Task: estimate the PBEsol result for MgCdZnO₃ (P3m1, no. 156) ((112̄0) biaxial strain, ε = +1%).
Answer: unit-cell parameter a 3.116 Å, unit cell dimension c 7.781 Å, D_calc 6.409 g/cm³, mean nearest-neighbour distance 2.167 Å, minimum first-shell distance around O 2.123 Å and longest O bond length in the first coordination shell 2.346 Å

Task: estimate the r2SCAN result for In₂Ga₄As₅Sb (P3m1, no. 156).
Answer: unit-cell parameter a 4.162 Å, unit cell dimension c 20.55 Å, D_calc 5.414 g/cm³, mean nearest-neighbour distance 2.522 Å, minimum first-shell distance around In 2.597 Å and longest In bond length in the first coordination shell 2.719 Å

Experiment gives unstrained MnFe2Si (L21, Fm-3m) a = 5.663 Å (298 K).
Task: estimate the PBEsol result for full-Heusler MnFe₂Si (ε_[111] = +1%, uniaxial).
Answer: unit-cell parameter a 5.531 Å, D_calc 7.643 g/cm³, mean nearest-neighbour distance 2.388 Å, minimum first-shell distance around Si 2.388 Å, longest Si bond length in the first coordination shell 2.418 Å and average lateral strain -0.205 %

Q: What does PBE give for SrSnS3 (R3m) (at 2 GPa)?
A: The unit-cell parameter a is 4.029 Å, the unit cell dimension c is 25.34 Å, the D_calc is 4.232 g/cm³, the mean nearest-neighbour distance is 2.743 Å, the minimum first-shell distance around Sn is 2.633 Å and the longest Sn bond length in the first coordination shell is 2.840 Å.

As measured, RbBe3MnF9 (P-6c2) has a = 6.784, c = 9.855 Å (benitoite type, powder).
Q: What does PBE+U give for RbBe₃MnF₉ (P6̄c2, no. 188)?
A: The unit-cell parameter a is 6.872 Å and the unit cell dimension c is 9.988 Å.

Q: What does r2SCAN give for Mg₂Cu (P6₂22, no. 180) (ε_[11̄00] = +1%, uniaxial)?
A: The unit-cell parameter a is 5.255 Å, the unit cell dimension c is 13.45 Å, the D_calc is 3.496 g/cm³, the mean nearest-neighbour distance is 2.677 Å, the minimum first-shell distance around Cu is 2.602 Å and the longest Cu bond length in the first coordination shell is 2.726 Å.

Task: estimate the PBEsol result for Ag₅CuSn₂ (Pmm2, no. 25) (ε_[100] = -3%, uniaxial).
Answer: unit-cell parameter a 4.571 Å, lattice constant b 5.845 Å, unit cell dimension c 5.212 Å, D_calc 10.02 g/cm³, mean nearest-neighbour distance 2.837 Å and minimum first-shell distance around Cu 2.822 Å

In experiments on NiAs2 (rammelsbergite, Pnnm), the density is 7.091 g/cm³ (X-ray density).
Q: What does PBEsol give for nickel diarsenide (NiAs₂) (Fm3̄m, no. 225)?
A: The unit-cell parameter a is 5.782 Å, the D_calc is 7.167 g/cm³, the mean nearest-neighbour distance is 2.504 Å, the minimum first-shell distance around Ni is 2.504 Å and the longest Ni bond length in the first coordination shell is 2.504 Å.

Task: estimate the PBE+D3(BJ) result for NbW3S7Se (Pm) (+2% uniaxial strain along [100]).
Answer: unit-cell parameter a 5.667 Å, lattice constant b 3.195 Å, unit cell dimension c 12.03 Å, D_calc 7.227 g/cm³, mean nearest-neighbour distance 2.426 Å and minimum first-shell distance around Se 2.533 Å

Experiment gives GaP (P63mc) a = 3.842, c = 6.335 Å (nanostructure, synchrotron X-ray diffraction). Experiment gives unstrained GaP (cubic -43m, F-43m) a density of 4130 kg/m³.
Q: What does PBEsol give for 2H-gallium phosphide (ε_[112̄0] = -0.5%, uniaxial)?
A: The unit-cell parameter a is 3.830 Å, the unit cell dimension c is 6.319 Å, the D_calc is 4.179 g/cm³, the mean nearest-neighbour distance is 2.347 Å, the minimum first-shell distance around P is 2.347 Å and the longest P bond length in the first coordination shell is 2.360 Å.

Task: estimate the r2SCAN result for Y₂Sc₂InN₅ (C2/m, no. 12).
Answer: unit-cell parameter a 11.07 Å, lattice constant b 3.342 Å, unit cell dimension c 8.124 Å, D_calc 5.771 g/cm³, mean nearest-neighbour distance 2.287 Å and interaxial angle β in the conventional cell 119.9 deg

Q: What does PBE give for YNi₄Ga₈ (I4/mmm, no. 139)?
A: The unit-cell parameter a is 8.598 Å and the unit cell dimension c is 5.160 Å.

Q: What does PBE give for Hf₃Zr₃Al₆C₁₀ (P3m1, no. 156) (under 10 GPa)?
A: The unit-cell parameter a is 3.299 Å, the unit cell dimension c is 27.12 Å, the D_calc is 7.090 g/cm³, the mean nearest-neighbour distance is 2.114 Å, the minimum first-shell distance around Al is 1.905 Å and the longest Al bond length in the first coordination shell is 2.031 Å.

Q: What does PBEsol give for TaW₃ (Cmmm, no. 65)?
A: The unit-cell parameter a is 3.179 Å, the lattice constant b is 4.510 Å, the unit cell dimension c is 8.992 Å, the D_calc is 18.87 g/cm³ and the mean nearest-neighbour distance is 2.728 Å.

Q: What does PBE+U give for Cd₄Co₆MoO₁₆ (Fmm2, no. 42)?
A: The unit-cell parameter a is 13.52 Å, the lattice constant b is 13.59 Å and the unit cell dimension c is 9.616 Å.

Task: estimate the PBEsol result for Al₅P₂As₂Sb (Imm2, no. 44).
Answer: unit-cell parameter a 4.023 Å, lattice constant b 4.024 Å, unit cell dimension c 28.38 Å, D_calc 3.385 g/cm³ and mean nearest-neighbour distance 2.444 Å

In the lab, PtSi (Pnma) shows a = 5.595, b = 3.603, c = 5.932 Å (diffraction, on the paper's own axes). In the lab, unstrained PtSi (orthorhombic, Pnma) shows a density of 12.47 g/cm³.
Task: estimate the r2SCAN result for orthorhombic platinum silicide ((010) biaxial strain, ε = -2.25%).
Answer: unit-cell parameter a 5.485 Å, lattice constant b 3.703 Å, unit cell dimension c 5.825 Å, D_calc 12.53 g/cm³, mean nearest-neighbour distance 2.402 Å and minimum first-shell distance around Pt 2.402 Å

Q: What does PBEsol give for CsErSe₄ (P4/nbm, no. 125) (remark: not the ground state)?
A: The unit-cell parameter a is 6.134 Å, the unit cell dimension c is 8.989 Å, the D_calc is 6.050 g/cm³, the mean nearest-neighbour distance is 2.699 Å, the minimum first-shell distance around Er is 2.939 Å and the longest Er bond length in the first coordination shell is 2.939 Å.

Task: estimate the rev-vdW-DF2 result for GeSb₂Se₂Te₂ (R3m, no. 160).
Answer: unit-cell parameter a 4.161 Å, unit cell dimension c 39.88 Å, D_calc 6.074 g/cm³, mean nearest-neighbour distance 2.879 Å, minimum first-shell distance around Te 2.817 Å and longest Te bond length in the first coordination shell 3.186 Å

When Rh2Al5 (P63/mmc) is measured, a = 7.893, c = 7.854 Å (D8_11).
Q: What does PBEsol give for Rh₂Al₅ (P6₃/mmc, no. 194)?
A: The unit-cell parameter a is 7.879 Å, the unit cell dimension c is 7.829 Å, the D_calc is 5.378 g/cm³, the mean nearest-neighbour distance is 2.461 Å, the minimum first-shell distance around Al is 2.435 Å and the longest Al bond length in the first coordination shell is 3.071 Å.

In experiments on Sn (grey, diamond, Fd-3m) at ambient pressure, the density is 5.75 g/cm³ (298 K). In experiments on Sn (α, diamond, Fd-3m) at ambient pressure, a = 6.491 Å (298 K).
Q: What does r2SCAN give for diamond cubic tin (under 0.5 GPa)?
A: The unit-cell parameter a is 6.544 Å, the D_calc is 5.628 g/cm³, the mean nearest-neighbour distance is 2.833 Å, the minimum first-shell distance around Sn is 2.833 Å, the longest Sn bond length in the first coordination shell is 2.833 Å and the volume change is -1.112 %.

Experimentally, LaNi2As2 (tetragonal ThCr2Si2-type, I4/mmm) at ambient pressure has c = 9.93 Å (diffraction).
Task: estimate the PBE result for ThCr2Si2-type LaNi₂As₂ (under 1.5 GPa).
Answer: unit-cell parameter a 4.137 Å, unit cell dimension c 10.09 Å, D_calc 7.811 g/cm³, mean nearest-neighbour distance 2.546 Å and mean distance d_avg of the 16 nearest atoms from the La site 3.242 Å

Task: estimate the LDA result for Pb₃HfNb₂O₉ (Cmmm, no. 65) ((100) biaxial strain, ε = +2%).
Answer: unit-cell parameter a 5.592 Å, lattice constant b 17.39 Å, unit cell dimension c 4.113 Å, D_calc 9.380 g/cm³, mean nearest-neighbour distance 2.172 Å and minimum first-shell distance around O 1.984 Å

Task: estimate the r2SCAN result for Pb₂HgSn₂Te₅ (P4mm, no. 99) ((001) biaxial strain, ε = -1%) (remark: doubtful: the k-mesh, or the interpolation on it, may be too coarse).
Answer: unit-cell parameter a 4.404 Å

Q: What does PBE give for Mn₂NiO₃ (P3̄m1, no. 164)?
A: The unit-cell parameter a is 3.121 Å, the unit cell dimension c is 7.292 Å, the D_calc is 5.847 g/cm³ and the mean nearest-neighbour distance is 2.166 Å.

Task: estimate the PBEsol result for RuFe2Pd (P4/mmm) (at 2 GPa) (remark: doubtful).
Answer: unit-cell parameter a 3.004 Å, unit cell dimension c 5.688 Å, D_calc 10.32 g/cm³, mean nearest-neighbour distance 2.544 Å, minimum first-shell distance around Pd 2.583 Å and longest Pd bond length in the first coordination shell 3.004 Å

Q: What does PBEsol give for Cs₂Ge₂Br₃I₃ (Cm, no. 8) ((001) biaxial strain, ε = -3.6%)?
A: The unit-cell parameter a is 7.839 Å, the lattice constant b is 7.792 Å, the unit cell dimension c is 11.55 Å, the D_calc is 4.856 g/cm³, the mean nearest-neighbour distance is 2.910 Å and the longest I bond length in the first coordination shell is 2.791 Å.

Task: estimate the PBEsol result for ScInSiGeO7 (P1) (+1.2% biaxial strain in the (001) plane).
Answer: unit-cell parameter a 4.887 Å, lattice constant b 5.502 Å, unit cell dimension c 5.393 Å, D_calc 4.552 g/cm³, mean nearest-neighbour distance 1.762 Å and minimum first-shell distance around In 2.074 Å

Q: What does PBEsol give for ordered NaBr₀.₇₅Cl₀.₂₅ (Pm3̄m, no. 221) (under 0.5 GPa)?
A: The unit-cell parameter a is 5.820 Å, the D_calc is 3.092 g/cm³, the mean nearest-neighbour distance is 2.910 Å, the minimum first-shell distance around Na is 2.910 Å, the longest Na bond length in the first coordination shell is 2.910 Å and the volume change is -2.104 %.

Task: estimate the PBE result for ordered Sn₀.₅Si₀.₅O₂ (Cmmm, no. 65) (ε_[100] = -1%, uniaxial).
Answer: unit-cell parameter a 6.265 Å, lattice constant b 6.501 Å, unit cell dimension c 2.994 Å, D_calc 5.741 g/cm³, mean nearest-neighbour distance 1.847 Å and minimum first-shell distance around Si 1.758 Å

Q: What does PBE+U give for Na₂LiCr₄O₈ (Pmmn, no. 59)?
A: The unit-cell parameter a is 3.005 Å, the lattice constant b is 10.82 Å and the unit cell dimension c is 10.23 Å.

Q: What does PBEsol give for HfZrTi₂O₈ (C222, no. 21) (ε_[010] = -2%, uniaxial)?
A: The unit-cell parameter a is 5.525 Å, the lattice constant b is 9.883 Å, the unit cell dimension c is 5.525 Å, the D_calc is 5.432 g/cm³, the mean nearest-neighbour distance is 1.973 Å and the minimum first-shell distance around O is 1.951 Å.